We ran MACE-MPA-0 (machine-learned potential) on Li3Mn3SbO8 [No. 12] (remark: without LO-TO splitting) and found that its highest optical phonon frequency at Γ is 607 1/cm.
We ran PBE+SOC on a sheet of PtS2 (+4% biaxial strain in its plane) and found that its hole conductivity effective mass (directional harmonic mean) is 0.798 m0.
We ran DFT-PBEsol on a 2D slab of SnO and found that its conduction band minimum below the vacuum level is 2.5 eV.
When a 2D slab of In3GaSe3S (under an in-plane biaxial strain of -2.4%) is calculated with DFT-PBE (remark: doubtful), the E_vac − E_VBM is 6.0 eV.
We ran PET-OMat-S (machine-learned potential) on CoW2Ge3Si3 [No. 107] and found that its formation energy per atom is 0.0 eV/atom.
We ran PBE+D3(BJ) on ReSeTe [No. 164] (remark: doubtful) and found that its c-axis lattice parameter is 13.35 angstrom.
When a 2D slab of PbSnO2 (under an in-plane biaxial strain of +4%) is calculated with DFT-PBE (remark: without LO-TO splitting), the highest optical phonon frequency at Γ is 439 1/cm.
We ran DFT (r2SCAN) on LaN3O9 [No. 20] (remark: doubtful) and found that its electron effective mass is 5.38 m0.
When ordered W0.6Mo0.4Si2 [No. 12] is calculated with DFT-PBEsol, the V/N is 13 Å³ per atom.
We ran LDA (VWN) on WN [I4/mmm] and found that its density of states within about 0.2 eV of the Fermi energy is 0.403 states/eV per atom and its mean carrier speed at the Fermi energy is 3.832 10⁵ m/s.
We ran DFT-PBEsol on 4H-SiC [P63mc] (started as P63mc) and found that its V/N is 10 Å³ per atom. Experiment gives SiC (R3m) a volume of 10.33 Å³/atom (diffraction).
When ErAuSn [No. 216] is calculated with DFT-PBE, the net magnetic moment μ is 0.9 μ_B/atom.